YBi(AsO4)2 (space group I-4m2) was studied in r2SCAN, where its volume equals 13.7 Å3/atom. Within r²SCAN+rVV10, Fe1 Ga2 Se4 (space group No. 164) is found to have a density of 5.23 g/cm³, a decomposition energy ΔE$_d$ (compound minus competing phases) of 30 meV per atom and a cohesive energy E$_c$ of 3.69 eV/atom. As1 Cu1 O4 Pb1 (space group No. 13) was studied in r²SCAN+U+rVV10, where its elastic shear modulus equals 19 GPa and its Young's modulus (Y) equals 51 GPa. Be1 Cd1 Te2 (space group No. 115) was studied in r²SCAN+rVV10 with independent particles and HSE06's gap, where its polarization-dependent absorption edge shift equals 0.53 eV, its high-frequency dielectric constant ε$_∞$ in the independent-particle approximation equals 7.15, its photovoltaic efficiency limit for an absorber thickness of 500 nm equals 10.1 % and its absorption coefficient at 589 nm equals 0.00 per μm. Ag2BeSnSe4 (space group I-42m) was studied in r²SCAN+rVV10, where its elastic shear modulus equals 17 GPa and its Young's modulus (Y) equals 47 GPa. Within r²SCAN+rVV10, CdGeO$_3$ (cadmium metagermanate) (space group No. 15) is found to have a calculated electronic band gap of 2.14 eV. Al1 Fe5 Mn2 (space group No. 139) was studied in r²SCAN+DMFT at 600 K with a fixed double counting, paramagnetic, from the conductivity under 0.5 eV, where its plasma energy from the DMFT conductivity integrated up to 0.5 eV equals 4.86 eV. As1 K1 (space group No. 19) was studied in HSE06, where its calculated minimum direct energy gap equals 1.32 eV, its density equals 2.97 g/cm³ and its decomposition energy ΔE$_d$ (compound minus competing phases) equals -38 meV per atom. Er1 O4 Rb5 (space group No. 59) was studied in a model fitted to full electron-phonon transport (PBEsol, on bands fitted to HSE06's), where its peak directionally averaged thermoelectric power factor for electrons, predicted by a model fit to full matrix elements equals 1.4 μW/(cm K²). LaTe3 (space group Cmcm) was studied in r²SCAN+D4, where its elastic shear modulus equals 23 GPa and its Young's modulus (Y) equals 57 GPa. chalcopyrite zinc silicon arsenide was studied in Boltzmann equation in r²SCAN+rVV10, where its max-to-min anisotropy ratio of the phonon thermal conductivity at 300 K from r²SCAN BTE calculations equals 1.12, its κ$_{lat}$ along the lowest-conductivity axis (T = 300 K, BTE, r²SCAN) equals 21.09 W m-1 K-1, its mean phonon Γ/ω (r2SCAN+vdW, 300 K) equals 0.4 % and its average lattice thermal conductivity at 300 K from the Boltzmann transport equation with r2SCAN equals 22.75 W m-1 K-1. Experiment gives it a thermal conductivity of 0.14 W/(cm K) (300 K). Eu1 Li2 S4 Si1 (space group No. 121) was studied in r2SCAN (remark: the magnetic order is undecided), where its magnetization M equals 0.88 μB/atom. Cu1 In1 Mg2 Se4 (space group No. 8) was studied in r²SCAN+rVV10, where its density equals 4.48 g/cm³, its decomposition energy ΔE$_d$ (compound minus competing phases) equals 45 meV per atom and its cohesive energy E$_c$ equals 3.61 eV/atom. 4H-ZnS (space group P63mc) was studied in a fit to the RPA's screening (on r²SCAN's bands), where its screening parameter equals 1.28 Å⁻¹. GdVO4 (space group I41/amd) was studied in r2SCAN (remark: without scattering by spins), where its lattice contribution to the thermal conductivity along a at 300 K (Boltzmann transport, r2SCAN functional) equals 7.51 W m-1 K-1, its r2SCAN lattice thermal conductivity κ$_L$ in the b direction at 300 K from the phonon Boltzmann equation equals 7.51 W m-1 K-1, its lattice thermal conductivity κ$_L$ in the c direction at 300 K from the phonon BTE with the r2SCAN functional equals 9.30 W m-1 K-1, its κ$_L$ (avg., isotopically pure, 300 K, r2SCAN-BTE) equals 8.14 W m-1 K-1 and its κ$_L$ along the highest-κ direction at 300 K (r2SCAN, BTE) equals 9.30 W m-1 K-1. As measured, it has a thermal conductivity of 8.5 W/(m K) (in the basal plane, 295 K, quasi-one-dimensional flash method) and a thermal conductivity of 11.37 W/(m K) (zircon type, along c). 1T-zirconium diselenide was studied in optB86b-vdW, where its volume equals 25.1 Å3/atom. Within r²SCAN+rVV10, a (112)-oriented surface of Rb1 Sn2 Tl2 (space group No. 139) is found to have a work function φ of 3.77 eV. Al1 Au3 Cu4 (space group No. 71) was studied in r2SCAN, where its bulk modulus K equals 156 GPa. Within r2SCAN, Bi2 K4 O5 (space group No. 2) is found to have a magnetization M of 0.00 μB/atom. Within r²SCANh, PbBPO5 (space group P3121) is found to have an optical permittivity ε$_{opt}$ of 3.34, a frequency of the lowest Γ-point optical mode of -33 cm-1 and a highest zone-centre phonon wavenumber with the longitudinal-optical (LO) correction of 1244 cm-1. Au1 Pb2 Sn1 (space group No. 121) was studied in r²SCAN+rVV10, where its density equals 11.69 g/cm³, its decomposition energy ΔE$_d$ (compound minus competing phases) equals 21 meV per atom, its cohesive energy E$_c$ equals 3.42 eV/atom and its electronic DOS g(E$_F$) equals 0.40 per eV per atom. Within HSE06, CsPd2O3 (space group R-3m) is found to have a calculated electronic band gap of 2.07 eV. Bi1 Ga2 Se4 (space group No. 126) (temperature: 900, bands: hse06, carriers: electrons, doping: 19) was studied in strained cells' stresses (r²SCAN+rVV10), where its longitudinal modulus M passed to AMSET equals 53 GPa. Mg5Pd2Ga5 (space group C2/m) was studied in r2SCAN, where its E$_f$ equals -0.37 eV/atom. Within Meep, on r²SCAN with the gap of HSE06, SrGeO$_3$ (strontium germanate) (space group No. 14) is found to have an ER of the wire-grid polarizer (WGP) at 193 nm of 4.6 dB and a wire-grid transmittance T at λ = 193 nm of 74 %. Tl2Te3 (space group C2/c) was studied in r2SCAN, where its density equals 7.56 g/cm³, its decomposition energy ΔE$_d$ (compound minus competing phases) equals -6 meV per atom and its cohesive energy E$_c$ equals 2.43 eV/atom. When Tl2Te3 (monoclinic, Cc) is measured, the density is 7.988 g/cm³ (X-ray density, X-ray diffraction). Within HSE06, As3 Sb1 Si2 Zn2 (space group No. 5) is found to have a calculated minimum direct energy gap of 1.39 eV, a density of 4.80 g/cm³ and a decomposition energy ΔE$_d$ (compound minus competing phases) of 32 meV per atom. La1 Ni1 O6 Ru1 Sr1 (space group No. 7) was studied in r²SCAN+U, where its E$_f$ equals -2.40 eV/atom. Within r2SCAN, Cu6 I1 O8 Y1 (space group No. 225) is found to have an E$_f$ of -1.22 eV/atom. Hf2ZrC2 (space group R-3m) was studied in r2SCAN, where its volume equals 15.2 Å3/atom. Within r²SCAN+rVV10, La1 Nb7 O12 (space group No. 14) is found to have a density of 6.59 g/cm³, a decomposition energy ΔE$_d$ (compound minus competing phases) of -17 meV per atom and a cohesive energy E$_c$ of 7.14 eV/atom. Ni1 Sn1 Zn1 (space group No. 216) was studied in r²SCAN+rVV10, where its intraband plasma frequency for a-axis polarisation equals 8.10 eV, its ω$_p$,b equals 8.10 eV, its ω$_p$ (E ∥ c) equals 8.10 eV and its largest principal value of the plasma frequency tensor equals 8.10 eV.